Calculated properties

trigonal NbMoN₂ in P3̄m1, uniaxial strain ε = -2% along [0001]; PET-OMat-S (machine-learned potential); strain energy per atom: 7.184 meV per atom; uniaxial normal stress (compression negative): -10.65 GPa
delafossite CuInO2 in R-3m, +2.25% biaxial strain in the (0001) plane; DFT (PBE); lattice constant a: 3.435 Å; lattice constant c: 17.23 Å; ρ_calc: 5.952 g/cm³; average nearest-neighbor distance ⟨dNN⟩: 1.940 Å; min. O–1NN distance: 1.841 Å; largest O–ligand distance in the first coordination shell: 1.841 Å [observed: unstrained CuInO2 (3-layer polytype, R-3m): a = 3.29, c = 17.39 Å (powder)]
MoPt2Si3 in Pmc21, +2% uniaxial strain along [100]; r2SCAN meta-GGA; largest Si–ligand distance in the first coordination shell: 2.746 Å; mean transverse strain ε_trans: -0.596 %
rhombohedral TiBi₂AlO₆ in R3̄, ε_biax = +1.2% in the (0001) plane; r2SCAN meta-GGA; N(E) within ~0.2 eV of EF: 0.269 states/eV per atom
TlNaI2 in P4/mmm; DFT (PBEsol) (remark: without LO-TO splitting); highest Γ-point phonon frequency: 108 cm^-1
Y2TaNbO8 in P2; DFT (PBE); lattice constant a: 5.143 Å; b-axis length: 5.508 Å; lattice constant c: 5.336 Å; ρ_calc: 6.407 g/cm³; average nearest-neighbor distance ⟨dNN⟩: 1.985 Å; lattice parameter β (conventional cell): 96.29 °
trigonal V₂SSe₃ in P3m1, fixed Mo₂SSe₃ cell; vdW-DF-cx; net magnetic moment μ: 0.28 Bohr magnetons per atom
ZrS₂, freestanding sheet; PBE+SOC; ionization energy: 6.33 eV
orthorhombic W₃MoS₈ in Imm2, ε_biax = +2% in the (010) plane; PBE+D3(BJ); harmonic average of the effective mass of holes over crystal directions: 0.597 m₀; strain energy per atom: 12.05 meV per atom; average in-plane stress (tensile positive): 5.534 GPa
Na5Cl4Br in I4/mmm; DFT (PBEsol); theoretical lowest direct bandgap: 4.635 eV
tetragonal K₂SrH₂Br₂ in P4/mmm; PBE+D3; electron band mass: 0.72 m₀
monoclinic Co₄GeSi₃ in P2₁; PET-OMat-S (machine-learned potential); lowest optical-branch frequency at the BZ center (negative for an imaginary mode): 136.7 cm^-1
ScGe2SbTe5 in P3m1, -0.75% biaxial strain in the (0001) plane; DFT (PBE); theoretical Eg: 0.42 eV
BiSi2NbO8 in I-4m2, +2.25% uniaxial strain along [001]; DFT (PBE); mean transverse strain ε_trans: -0.710 %
tetragonal NiO in P4/nmm; DFT-LDA; N(E) within ~0.4 eV of EF: 0.767 states/eV per atom
trigonal Mo₂Co₂NiSi₄ in P3m1, ε_biax = +3% in the (0001) plane; revPBE (remark: doubtful: the k-mesh, or the interpolation on it, may be too coarse); N(E) within ~0.2 eV of EF: 0.649 states/eV per atom
tetragonal CuAl₂ in I4/mmm, ε_biax = +2.4% in the (001) plane; PW91; theoretical Eg: 0.00 eV [observed: unstrained CuAl2 (CuAl2 type, I4/mcm): band gap 0 eV (a metal, no gap)]
tetragonal PbCr₂SiO₆ in P4mm; rev-vdW-DF2; N(E) within ~0.2 eV of EF: 0.370 states/eV per atom; spin polarisation of the electronic states near the Fermi level: 99.90 %; largest atomic spin magnetic moment: 2.189 μB
trigonal In₂AlSb₃ in P3m1; r2SCAN meta-GGA; lattice constant a: 4.546 Å; lattice constant c: 11.15 Å; ρ_calc: 5.177 g/cm³; average nearest-neighbor distance ⟨dNN⟩: 2.753 Å
orthorhombic Cu₂FI in Pmc2₁; DFT (PBE); ρ_calc: 5.046 g/cm³; average nearest-neighbor distance ⟨dNN⟩: 2.205 Å; lattice constant a: 4.067 Å; b-axis length: 7.260 Å; lattice constant c: 6.085 Å; average distance from the F site to its 4 nearest neighbors: 2.304 Å
orthorhombic LiLaCdSb₂ in Pmmm; PET-OMat-S (machine-learned potential) (remark: without LO-TO splitting); highest Γ-point phonon frequency: 325 cm^-1
fluorite CaF₂, uniaxial strain ε = +1% along [001]; DFT-LDA; theoretical lowest direct bandgap: 6.925 eV [observed: unstrained CaF2 (Fm-3m): smallest direct gap 12.1 eV (far-UV reflectance)]
orthorhombic YSnGe in Cmcm; MACE-MPA-0 (machine-learned potential); volume per atom: 24.0 Å^3/atom
In5P3As2 in Cm, -1.5% uniaxial strain along [001], other dimensions held; r2SCAN meta-GGA; average nearest-neighbor distance ⟨dNN⟩: 2.559 Å; min. As–1NN distance: 2.614 Å; largest As–ligand distance in the first coordination shell: 2.623 Å